compound & symmetry & case & experiment & method & remark & result \\
\hline
Mg$_{2}$GeSiN$_{4}$ & Pc, No. 7 & -1.5% uniaxial deformation along [010] & - & DFT-PBE & - & calculated lowest direct bandgap 3.611 eV \\
LN (LiNbO$_{3}$) & Pna2$_{1}$, No. 33 & - & LiNbO3 (rhombohedral, R3c): formation enthalpy = -1342 kJ/mol (powder, 298 K, oxide melt solution calorimetry with thermochemical cycle) & DFT-r2SCAN & doubtful: it includes the strain energy of another functional's geometry & enthalpy of formation -2.7 eV atom⁻¹ \\
Zr$_{3}$Si$_{3}$N$_{8}$ & Pm, No. 6 & - & - & PET-OMat-S (machine-learned potential) & without LO-TO splitting & highest optical phonon frequency at Γ 973 1/cm \\
Pd2TeSe3 & P21 & -1.5% biaxial strain in the (010) plane & - & DFT-PBE & - & calculated E$_{g}$ 0.0 eV \\
InGa$_{3}$Se$_{2}$S$_{2}$ & P3m1, No. 156 & -1% uniaxial deformation along [11-20] & - & PBE+D3(BJ) & - & ⟨ε$_{⊥}$⟩ 0.229 % \\
spinel Y$_{2}$CdS$_{4}$ & Fd-3m, No. 227 & (001)-plane biaxial strain: -1.5% & - & PBE0 & - & calculated lowest direct bandgap 2.815 eV \\
LaAuO$_{2}$ & R-3m, No. 166 & - & - & DFT-PBEsol & without LO-TO splitting & highest optical phonon frequency at Γ 636 1/cm \\
Al$_{2}$AsSb & P-4m2, No. 115 & - & - & PET-MAD-S 1.6 (machine-learned potential) & - & single-crystal elastic constant C44 27.57 GPa \\
W$_{3}$Re & P2/m, No. 10 & ε$_{biax}$ = +2% in the (001) plane, all other strains zero & - & PET-MAD-S 1.6 (machine-learned potential) & - & E(ε) − E(0) 20.80 meV atom⁻¹; mean in-plane stress σ$_{∥}$ (positive = tensile) 10.31 GPa \\
beta-Si3N4 & P63/m & - & Si3N4 (c (cubic), Fd-3m): band gap = 4.8 eV & DFT-HSE06 & - & calculated lowest direct bandgap 5.991 eV \\
rock-salt ZrN & Fm-3m & -1.5% biaxial strain in the (001) plane & - & MACE-MPA-0 (machine-learned potential) & - & E(ε) − E(0) 9.920 meV atom⁻¹; mean in-plane stress σ$_{∥}$ (positive = tensile) -9.023 GPa \\
Na$_{2}$ZnVO$_{4}$ & P-6m2, No. 187 & - & - & SevenNet-l3i5 (machine-learned potential) & - & V/N 13 Å3/atom \\